compound & symmetry & system & method & remark & result & lab value \\
\hline
GaNi$_2$Al & Fm$\bar{3}$m, cubic & - & DFT-LDA & - & elastic modulus C$_{44}$ 120.3 GPa; polycrystalline Poisson's ratio ν (Hill average) 0.340 & - \\
Ti$_2$Nb$_2$WRu$_3$ & P4mm, tetragonal & ordering with P4mm symmetry, 17% of pairs unlike & r2SCAN meta-GGA & - & unit-cell edge length a 3.131 Å; cell length c 12.60 Å; ρ 10.33 g/cm3; avg. NN distance r$_{NN}$ 2.699 Å & - \\
α-CF4 & C2/c & +1% biaxial strain in the (001) plane & rVV10 & - & atomic volume 13 Å^3/atom & unstrained CF4 (C2/c): volume 13.28 Å³/atom (diffraction) \\
SrCu$_6$F$_8$ & R$\bar{3}$, rhombohedral & ε$_{biax}$ = +2.25% in the (0001) plane & r2SCAN meta-GGA & - & perpendicular strain ε$_⊥$ along the (0001) normal -2.726 % & - \\
V2GaC & P63/mmc & +0.5% uniaxial strain along [1-100] & r2SCAN meta-GGA & - & calculated E$_{gap}$ 0.0 eV & - \\
CaIn$_2$SrCl$_6$ & R3, rhombohedral & - & PET-OMAD-S (machine-learned potential) & - & wavenumber of the lowest-lying optical phonon at the Brillouin zone centre (negative if imaginary) 46.96 cm^-1 & - \\
CaNiCoC$_2$ & I$\bar{4}$m2, tetragonal & - & HSE06 hybrid DFT & - & calculated E$_{gap}$ 0.0 eV & - \\
Cu$_9$ZnGa$_2$ & P4/mmm, tetragonal & - & LDA (VWN) & - & average DOS within approximately ±0.4 eV of the Fermi level 0.273 states/eV per atom & - \\
SrCuBi & P-6m2 & - & MS-PBEl & - & formation enthalpy -0.5 eV per atom & - \\
TaMoN$_2$ & Pmm2, orthorhombic & ordering with Pmm2 symmetry, 50% of pairs unlike & DFT (PBEsol) & - & average DOS within approximately ±0.4 eV of the Fermi level 0.385 states/eV per atom; relative energy taking the Pmm2 atomic ordering with 17% unlike-species pairs as zero -10.06 meV atom⁻¹ & - \\
C10H8N2 & P21/c & at 1.5 GPa & BEEF-vdW & doubtful & conduction-band effective mass 5.45 m_e & - \\
V$_2$B & I4/mcm, tetragonal & - & DFT (PBEsol) & - & atomic volume 10 Å^3/atom & - \\